* SrFeO2 (P4/mmm), on the lattice of CaFeO2: r2SCAN calculated band gap 0.00 eV
* TiSiC<sub>2</sub> (P3m1), fixed HfSiC<sub>2</sub> cell: PBE (remark: doubtful) mean electronic relative permittivity 14.14, long-wavelength refractive index (mean over directions) 3.760
* FeCl2 (P42/mnm), -2.4% biaxial strain in the (001) plane: PBEsol (remark: not the ground state) magnetic moment 1.33 μB/atom [expt.: unstrained FeCl2 (R-3m): saturation moment per atom 1.467 μB (single crystal, in a saturating field, 4.2 K, saturation magnetisation above the metamagnetic transition)]
* Ta<sub>2</sub>CN (P4/nmm), biaxially strained by +2% in the (100) plane: SevenNet-0 (machine-learned potential) energy relative to the unstrained cell 9.472 meV/atom, mean in-plane stress, positive in tension 6.521 GPa
* NbScSe<sub>4</sub> (P-6m2), biaxially strained by +2.4% in the (0001) plane: optB86b-vdW density of states within about 0.2 eV of the Fermi level 1.183 states/eV per atom
* Fe<sub>2</sub>BiAlO<sub>6</sub> (R3), ε_[0001] = +1.5%, uniaxial: HSE06 calculated smallest direct gap 2.679 eV, largest spin moment on one atom 4.119 μB
* MoSnSSe3, sheet: r2SCAN+SOC density of states within about 0.2 eV of the Fermi level 0.343 states/eV per atom
* AuSn (P6<sub>3</sub>/mmc): WC formation energy -0.06 eV/atom [expt.: formation enthalpy -30.5 kJ/mol, or -0.158 eV per atom (at 273 K, by metal solution calorimetry)]
* ZnSe (Fm-3m): PBE+D3(BJ) mean Fermi velocity 4.907 10⁵ m/s
* ZnFePBr (Pm): PBE magnetic moment 0.00 μB/atom
* SiC (P-6m2), ε_[1-100] = +1%, uniaxial: LAK (remark: doubtful) hole mass (harmonic mean over directions) 0.807 m_e [expt.: unstrained SiC (phase not stated): hole mass 1 m_e]
* Cd<sub>3</sub>Cu<sub>2</sub>P<sub>10</sub> (R3m): PBE volume 19.9 Å³/atom
* HgCd<sub>2</sub>S<sub>2</sub>Se (P3m1), biaxially strained by -0.8% in the (0001) plane: PBE (remark: doubtful: the gap is so narrow that the bands may be crossed or inverted) calculated smallest direct gap 0.141 eV
* VOS (Cmmm), at 8 GPa: PBE volume 12.7 Å³/atom
* spinel In<sub>2</sub>MgO<sub>4</sub>: PBE volume 13.2 Å³/atom
* AlAg<sub>2</sub>Li (P4/mmm), +1.5% biaxial (001) strain at constant perpendicular cell length: PBE lowest optical phonon at the zone centre (negative if imaginary) 77.51 cm⁻¹
* MgAl (R-3m): MEAM (force field) (remark: without LO-TO splitting) highest zone-center phonon 293 cm-1
* MgLi<sub>2</sub>SiGe<sub>2</sub> (R3m): PET-OMat-S (machine-learned potential) bulk modulus 45 GPa
* ordered In<sub>1.5</sub>Ga<sub>0.5</sub>O<sub>3</sub> (R3), [0001], [11-20] shear strain component = +2.25%: PBE+D3(BJ) energy relative to the unstrained cell 1.168 meV/atom, shear stress 1.346 GPa
* Ba₃AgN (P6₃/mmc, no. 194): PBEsol (remark: doubtful) density of states within about 0.2 eV of the Fermi level 0.808 states/eV per atom
* TaAlBa<sub>2</sub>O<sub>6</sub> (P4/mmm): GW (G₀W₀@PBE) calculated smallest direct gap 2.842 eV
* NiAg (Pm-3m): revPBE mean Fermi velocity 2.336 10⁵ m/s, largest spin moment on one atom 0.200 μB
* BiIn<sub>2</sub>Ag<sub>9</sub> (P2/m): MACE-MPA-0 (machine-learned potential) (remark: doubtful) lowest optical phonon at the zone centre (negative if imaginary) 34.61 cm⁻¹
* NiPdGe<sub>2</sub> (Pmn2<sub>1</sub>), biaxially strained by +1.5% in the (001) plane: PBEsol density of states within about 0.2 eV of the Fermi level 0.272 states/eV per atom, energy relative to the unstrained cell 4.225 meV/atom, mean in-plane stress, positive in tension 3.011 GPa
* ordered SnS<sub>0.5</sub>Se<sub>1.5</sub> (Pm), ε_[001] = +1.6%, uniaxial: PET-OMAD-S+D3(BJ) (machine-learned potential) volume 22.9 Å³/atom
* Rh<sub>3</sub>CaSrO<sub>8</sub> (R3m): PBEsol density of states within about 0.4 eV of the Fermi level 0.557 states/eV per atom, spin polarisation near the Fermi level -7.53 %, largest spin moment on one atom 0.095 μB
* GaSc<sub>3</sub>Si (Pm-3m): PBE bulk modulus 59 GPa
* Cd2Zn3S4Se (R3m), -1.2% biaxial strain in the (0001) plane: PET-OMat-S (machine-learned potential) volume 22.8 Å³/atom
* MoGd<sub>2</sub>C<sub>2</sub> (Pnma): PBE+U formation energy -0.23 eV/atom
* Ni (Fm-3m), started as Fmmm: PBE transverse speed of sound in a polycrystal 3.250 km/s, elastic Debye temperature 487.1 K [expt.: transverse speed of sound 2.99 km/s (polycrystal, unmagnetized), Debye temperature 440 K (calorimetric)]
* Cu<sub>5</sub>Ca (P6/mmm): PBE calculated band gap 0.00 eV
* laffittite (HgAgAsS<sub>3</sub>), biaxially strained by -0.5% in the (001) plane: PBE+D3 electron effective mass 0.56 m_e